C14 Fe₂Zr / r2SCAN / volume 15 Å³ per atom [expt.: Fe2Zr (Fd-3m): volume 14.83 Å³/atom (diffraction)]
CuNi2Se3 [P21/m] / r2SCAN+rVV10 / volume 18 Å³ per atom
monoclinic ordered Rb₀.₅Li₀.₅MgCl₃ [C2/c] / r2SCAN+rVV10 / volume 28 Å³ per atom
cubic Cr₄CuTlSe₈ [F4̄3m] / r2SCAN / volume 22 Å³ per atom
rhombohedral MnNa₃K₃Cl₈ [R3̄m] / r2SCAN+U+rVV10 / volume 27 Å³ per atom
tetragonal Cu₂Pd₅Hf [I4/mmm] / r2SCAN / volume 15 Å³ per atom
monoclinic TaTiTe₄ [P2/m] / r2SCAN+rVV10 / volume 27 Å³ per atom
monoclinic VPdSe₄ [Cm] / r2SCAN+rVV10 / volume 21 Å³ per atom
tetragonal Pt₉Sc₂Sb [P4/mmm] / r2SCAN / volume 16 Å³ per atom
hexagonal PdMgGd [P6̄2m] / r2SCAN / volume 22 Å³ per atom [expt.: volume 21.88 Å³/atom (diffraction)]
monoclinic Pt₂Pd₃Sc₄ [C2/m] / r2SCAN / volume 17 Å³ per atom
rhombohedral AlLi₂NaF₆ [R3] / r2SCAN / volume 10 Å³ per atom
YHfZr2N4 [R3m] / r2SCAN / volume 12 Å³ per atom
cubic CuPdHfMg [F4̄3m] / r2SCAN / volume 16 Å³ per atom
tetragonal In₃Ho₅ [I4/mcm] / r2SCAN / volume 27 Å³ per atom
tetragonal NiMgN [P4/mmm] / r2SCAN / volume 11 Å³ per atom